First-principles data

GeSe in R-3m by G0W0 with spin-orbit coupling => calculated electronic band gap 0.49 eV [experimental value: GeSe (Pnma): band gap 1.2 eV (optical)]
B20 CoGe(110) slab in P2_13 by DFT (r2SCAN) => adsorption energy of intact H2 (r²SCAN) -0.13 eV
TaRu2O6(100) slab in P4_2/mnm by DFT (r2SCAN) => specific surface energy 1.59 J m-2
PbBi5O19N4F(001) slab in P1 by HSE06, as a correction to r2SCAN+rVV10 => ionization potential from the HSE06 hybrid functional 8.87 eV, electron affinity χ of the lowest-energy surface calculated with HSE06 6.38 eV
CaBaCs2H6 in Fm-3m by DFT (r2SCAN) => V/N 23.1 Å3/atom
ordered Mg0.5Hg0.5Te in I-42d, start: HSE06 by G0W0@HSE06 with spin-orbit coupling => calculated electronic band gap 1.82 eV
HfSr2Si8O20(001) slab in I422 by DFT (r2SCAN) (remark: may be polar) => specific surface energy 3.64 J m-2
V8AgK7Te8O48 in P-3 by DFT (r2SCAN) => V/N 14.6 Å3/atom
BaRh2Bi2 in P21/m, (10-3) surface by r2SCAN+rVV10 => work function Φ 3.70 eV
CsRb11(OCN)12 in C2 by r2SCANh => density 2.97 g/cm^3, E_compound − E_competing phases 38 meV/atom
HfNI(001) slab in Pmmn by DFT (r2SCAN) => specific surface energy 0.03 J m-2
GaRhTm in Pnma by DFT (r2SCAN) (remark: 4f moments left out) => net magnetization 0.00 μB/atom
W2Mo2C3 in P63/mmc by DFT (r2SCAN) => E_f -0.07 eV per atom
Nb3Hg2AgO10 in P3m1 by HSEsol => E_f -1.92 eV per atom
Cu3TlS2(0001) slab in P-3m1 by r2SCAN+rVV10 => specific surface energy 0.30 J m-2
Ni3RhPt2 in C2/m by DFT (r2SCAN) => density 14.15 g/cm^3, E_compound − E_competing phases 23 meV/atom, cohesive energy 5.20 eV per atom, N(E_F) 0.66 per eV per atom
Th3P4-type Ti3N4 in I-43d by hybrid DFT (HSE06) => E_f -1.36 eV per atom
AuPtBaSb2 in P2_1/m by r2SCAN+rVV10 => E_f -0.83 eV per atom
CuLi2O2(100) slab in Immm by r2SCAN+U+rVV10 => specific surface energy 0.85 J m-2
Al3AsP2 in Imm2 by hybrid DFT (HSE06) => calculated minimum direct energy gap 2.24 eV, calculated band gap with SOC 2.08 eV
Ir8As8Te3Se5 in P1 by r2SCAN+rVV10 => B_0 164 GPa
Nd28C2O41 in P-3 by DFT (r2SCAN) => V/N 15.6 Å3/atom
NaSiBO4 in I-4 by r2SCAN+rVV10 => E_f -2.75 eV per atom
LiAl2SbTe2 in I-4m2, (001) surface, atoms: as cut by r2SCAN+rVV10 => ionization potential (semilocal DFT) 2.73 eV, CBM depth below vacuum (semi-local functional) 1.10 eV
Ba2FeTaO6 in Fm-3m, (221) surface by r2SCAN+U => specific surface energy 1.32 J m-2
Sn11GdSr4O16 in P1 by hybrid DFT (HSE06) => calculated electronic band gap 0.62 eV
Pt4LiCs7Br8Cl16 in Cm by HSEsol => density 4.39 g/cm^3, E_compound − E_competing phases 23 meV/atom
In7Pd16La6 in Fm-3m by DFT (r2SCAN) => B_0 97 GPa
Sn4Sr3As4 in C2/m by r2SCAN+rVV10 => V/N 28.7 Å3/atom
OsRe16MoAs42 in Cm by hybrid DFT (HSE06) => calculated electronic band gap 0.00 eV
Tl2Mg5Te8 in I-4m2, interstitial Ag by r2SCAN+rVV10 => relaxation volume Ω_rel of an interstitial silver atom 25.1 Å^3, change in the cell's net magnetic moment due to a single silver interstitial 0.00 Bohr magnetons
TiCsO2 in I-42d by r2SCAN+U => maximum local moment m_max 0.59 Bohr magnetons, μ_0M 0.00 T, min(E_non-FM) − E_FM -5 meV per magnetic atom